Simulation summary

Nb$_{5}$Ga$_{3}$ in I4/mcm, No. 140; PBE+D3; formation energy -0.36 eV/atom [expt.: formation enthalpy -212 kJ/mol (give or take 0.018, by direct synthesis calorimetry)]
Mn$_{2}$ZnAs$_{2}$ in P$\bar{3}$m1, No. 164; revTPSS; formation energy -0.11 eV/atom
magnesium oxide; r2SCAN+D4; formation energy -3.02 eV/atom [expt.: formation enthalpy -601.6 kJ/mol (298 K, microcrystal)]
α-germanium monosulfide; r2SCAN+D4; formation energy -0.28 eV/atom [expt.: formation enthalpy -0.358 eV/atom (orthorhombic)]
KVO3 in Pbcm; DFT-r2SCAN; formation energy -2.54 eV/atom [expt.: formation enthalpy -1170 kJ/mol (orthorhombic)]
samarium aluminate in Pnma, No. 62; revPBE; formation energy -3.07 eV/atom [expt.: formation enthalpy -1790 kJ/mol (perovskite, 298 K)]
mercury indium sulfide thiospinel; PBE+D3; formation energy -0.52 eV/atom
Rb$_{4}$Ge(P$_{2}$S$_{6}$)$_{2}$ in C2/c, No. 15; BEEF-vdW; formation energy -0.72 eV/atom
C15 GdPt$_{2}$; HSE06, corrected for spin-orbit coupling; formation energy -1.15 eV/atom [expt.: formation enthalpy -299.9 kJ/mol (powder, direct synthesis calorimetry)]
KYbW2O8 in C2/c; revPBE+D3; formation energy -2.34 eV/atom
full-Heusler Rh$_{2}$MnSn; MACE-MPA-0 (a learned potential that was trained on PBE), at its own relaxed structure and not DFT's; formation energy -0.45 eV/atom
half-Heusler GdPdBi; vdW-DF-cx; formation energy -0.95 eV/atom
aluminium chloride in C2/m, No. 12, geometry: r2SCAN-rVV10; RPA; formation energy -1.83 eV/atom [expt.: formation enthalpy -704.2 kJ/mol (298.15 K)]
TlCuSe$_{2}$ in I$\bar{4}$2d, No. 122; MS2; formation energy -0.16 eV/atom [expt.: formation enthalpy -97.22 kJ/mol (298 K, EMF with liquid electrolyte)]
Pt2Al3 in P-3m1; vdW-DF-cx; formation energy -0.98 eV/atom [expt.: formation enthalpy -475 kJ/mol (quoted from the de Boer and Pretorius compilations)]
rock-salt EuSe in Fm-3m; DFT-PBEsol; formation energy -2.09 eV/atom [expt.: formation enthalpy -392.5 kJ/mol]
calcite-type cadmium carbonate; DFT-PBEsol; formation energy -1.41 eV/atom [expt.: formation enthalpy -751 kJ/mol (298 K)]
Pt5Se4 in P21/c; r2SCAN-L; formation energy -0.33 eV/atom [expt.: formation enthalpy -265.4 kJ/mol, or -0.3056 eV/atom (298 K)]
Nd$_{3}$Ga$_{3}$Ge$_{2}$O$_{10}$S$_{3}$ in P$\bar{6}$2c, No. 190; r2SCANh; formation energy -2.39 eV/atom
manganese iodide in P$\bar{3}$m1, No. 164; r2SCAN+U+rVV10; formation energy -0.85 eV/atom [expt.: formation enthalpy -59.3 kcal/mol (298 K)]
rock-salt CaTe in Fm-3m; vdW-DF2; formation energy -1.76 eV/atom [expt.: formation enthalpy -263.6 kJ/mol (B1, 298.15 K)]
Hf$_{3}$Si$_{2}$ in P4/mbm, No. 127; revPBE; formation energy -0.78 eV/atom
AlB2-type holmium diboride; DFT-PBE; formation energy -0.60 eV/atom
orthorhombic silver chromate; r2SCANh; formation energy -1.08 eV/atom [expt.: formation enthalpy -731.74 kJ/mol (298 K)]
Sm$_{4}$GaSbS$_{9}$ in Aea2, No. 41; DFT-PBE; formation energy -1.56 eV/atom
CsGeI3 in R3m; r2SCANh; formation energy -0.95 eV/atom
defect chalcopyrite mercury thiogallate in I$\bar{4}$, No. 82; DFT-r2SCAN; formation energy -0.68 eV/atom
body-centered tetragonal niobium dioxide in I4$_{1}$/a, No. 88; optB88-vdW; formation energy -2.82 eV/atom [expt.: formation enthalpy -799 kJ/mol, or -2.76 eV/atom (298 K)]
B1 samarium monotelluride, 4f electrons not frozen in the core; DFT-PBEsol; formation energy -1.67 eV/atom
ErFeO3 in Pnma; PBE+U; formation energy -2.80 eV/atom [expt.: formation enthalpy -1400 kJ/mol (298.15 K, solid-state electrochemical cells and DSC)]
Ba$_{5}$Nb$_{4}$O$_{15}$ in P$\bar{3}$m1, No. 164; DFT-r2SCAN; formation energy -3.21 eV/atom
AlB2-type lutetium diboride; r2SCANh; formation energy -0.76 eV/atom